Calculated properties

MACE-MPA-0 (machine-learned potential) gives PdPtNi2GeSi (space group P4mm) a G_VRH of 36.23 GPa, a Young's modulus (Voigt–Reuss–Hill average) of 101.4 GPa, an elastic stiffness constant C11 of 189.8 GPa, an elastic stiffness constant C12 of 162.4 GPa, an elastic stiffness constant C13 of 133.9 GPa and an elastic stiffness constant C33 of 274.6 GPa.
PET-OMAD-S (machine-learned potential) gives ordered InTe0.5S0.5 (space group Pmn21) a G_VRH of 15.69 GPa, a Young's modulus (Voigt–Reuss–Hill average) of 39.64 GPa, a ν (Hill average) of 0.263, an isotropic aggregate V_P of 2.880 km/s, a transverse elastic wave velocity in the polycrystal of 1.633 km/s and a θ_D from elastic constants of 179.2 K.
PET-OMAD-S (machine-learned potential) predicts that Ti3Ir (space group Cmcm) has a G_VRH of 61.31 GPa, a Young's modulus (Voigt–Reuss–Hill average) of 162.8 GPa, a ν (Hill average) of 0.327, an isotropic aggregate V_P of 5.094 km/s, a transverse elastic wave velocity in the polycrystal of 2.582 km/s and a θ_D from elastic constants of 348.1 K. In the lab, Ti3Ir (Pm-3n) shows a Debye temperature of 238 K (calorimetric, specific heat).
MACE-MPA-0 (machine-learned potential) gives TiCu (space group Pmma) a G_VRH of 29.76 GPa, a Young's modulus (Voigt–Reuss–Hill average) of 82.49 GPa, a ν (Hill average) of 0.386, an isotropic aggregate V_P of 4.997 km/s, a transverse elastic wave velocity in the polycrystal of 2.153 km/s and a θ_D from elastic constants of 297.6 K. Experiment gives Cu0.5Ti0.5 (alloy, amorphous) a Debye temperature of 326 K (calorimetric, melt-spun ribbon, from low-temperature T^3 term, pulse calorimetry). Experiment gives TiCu (amorphous) a Poisson's ratio of 0.36 (293 K). Experiment gives TiCu (amorphous) a Young's modulus of 98.1 GPa.
PET-MAD-S 1.6 (machine-learned potential) gives Sr3AsClBr2 (space group P4/mmm) a G_VRH of 20.25 GPa, a Young's modulus (Voigt–Reuss–Hill average) of 50.10 GPa, an elastic stiffness constant C11 of 80.54 GPa, an elastic stiffness constant C12 of 9.08 GPa, an elastic stiffness constant C13 of 7.62 GPa and an elastic stiffness constant C33 of 76.17 GPa.
rVV10 predicts that LuScS2BrCl (space group Pmm2) has a G_VRH of 20.28 GPa, a Young's modulus (Voigt–Reuss–Hill average) of 50.03 GPa and a ν (Hill average) of 0.234.
PBEsol gives HfVCN (space group P-6m2) a G_VRH of 161.1 GPa, a Young's modulus (Voigt–Reuss–Hill average) of 406.5 GPa, an elastic stiffness constant C11 of 517.9 GPa, an elastic stiffness constant C12 of 166.2 GPa, an elastic stiffness constant C13 of 152.1 GPa and an elastic stiffness constant C33 of 580.4 GPa.
PET-MAD-S 1.6 (machine-learned potential) gives NaRa2O6Br (space group Fm-3m) a G_VRH of 50.99 GPa, a Young's modulus (Voigt–Reuss–Hill average) of 125.5 GPa, an elastic stiffness constant C11 of 139.1 GPa, an elastic stiffness constant C12 of 46.62 GPa, an elastic stiffness constant C44 of 54.42 GPa and a ν (Hill average) of 0.230.
EAM (force field) predicts that PtAg2Cu3 (space group P-6m2) has a G_VRH of 34.18 GPa, a Young's modulus (Voigt–Reuss–Hill average) of 92.90 GPa, an elastic stiffness constant C11 of 186.0 GPa, an elastic stiffness constant C12 of 114.5 GPa, an elastic stiffness constant C13 of 65.62 GPa and an elastic stiffness constant C33 of 146.9 GPa.
MACE-MPA-0+D3(BJ) (machine-learned potential) gives ThSe2Cl2 (space group C2/m) a G_VRH of 12.05 GPa, a Young's modulus (Voigt–Reuss–Hill average) of 30.70 GPa and a ν (Hill average) of 0.273.
PET-OMAD-S (machine-learned potential) predicts that CaSnO3 (space group Cmcm) has a G_VRH of 71.92 GPa, a Young's modulus (Voigt–Reuss–Hill average) of 184.0 GPa, a ν (Hill average) of 0.279, an isotropic aggregate V_P of 6.443 km/s, a transverse elastic wave velocity in the polycrystal of 3.567 km/s and a θ_D from elastic constants of 514.6 K. In the lab, CaSnO3 (Pnma) shows a shear modulus of 89.3 GPa (powder, ultrasonic interferometry). In the lab, CaSnO3 (orthorhombic, Pnma) shows a longitudinal speed of sound of 6.97 km/s (polycrystal). In the lab, CaSnO3 (perovskite structure, Pnma) shows a transverse speed of sound of 3.87 km/s (polycrystal).
PET-OMAD-S+D3(BJ) (machine-learned potential) predicts that LiHfPdGa (space group F-43m) has a G_VRH of 52.76 GPa, a Young's modulus (Voigt–Reuss–Hill average) of 139.9 GPa, an elastic stiffness constant C11 of 166.0 GPa, an elastic stiffness constant C12 of 117.5 GPa, an elastic stiffness constant C44 of 88.16 GPa and a ν (Hill average) of 0.326.
PBEsol gives roquesite (CuInS2) a G_VRH of 26.57 GPa, a Young's modulus (Voigt–Reuss–Hill average) of 71.37 GPa, an elastic stiffness constant C11 of 96.23 GPa, an elastic stiffness constant C12 of 64.77 GPa, an elastic stiffness constant C13 of 65.86 GPa and an elastic stiffness constant C33 of 97.34 GPa.
PET-OMAD-S (machine-learned potential) predicts that ScYAlN3 (space group P-3m1) has a G_VRH of 124.9 GPa, a Young's modulus (Voigt–Reuss–Hill average) of 308.5 GPa, an elastic stiffness constant C11 of 385.1 GPa, an elastic stiffness constant C12 of 122.0 GPa, an elastic stiffness constant C13 of 78.90 GPa and an elastic stiffness constant C33 of 417.3 GPa.
PBEsol predicts that Ba2Pt2SnSbGe4 (space group Amm2) has a G_VRH of 39.16 GPa, a Young's modulus (Voigt–Reuss–Hill average) of 101.3 GPa, a frequency of the highest optical mode at Γ in the computed cell of 222.5 cm^-1, an energy relative to the composition-weighted average of BaPtSnGe2 and BaPtSbGe2 in their I4mm forms of 1.129 meV per atom, a ν (Hill average) of 0.294 and an isotropic aggregate V_P of 3.938 km/s.
SevenNet-l3i5 (machine-learned potential) predicts that Hg5SSeTe3 (space group R3m) has a G_VRH of 11.56 GPa, a Young's modulus (Voigt–Reuss–Hill average) of 31.35 GPa, an elastic stiffness constant C11 of 56.95 GPa, an elastic stiffness constant C12 of 28.54 GPa, an elastic stiffness constant C13 of 23.61 GPa and an elastic stiffness constant C33 of 61.20 GPa.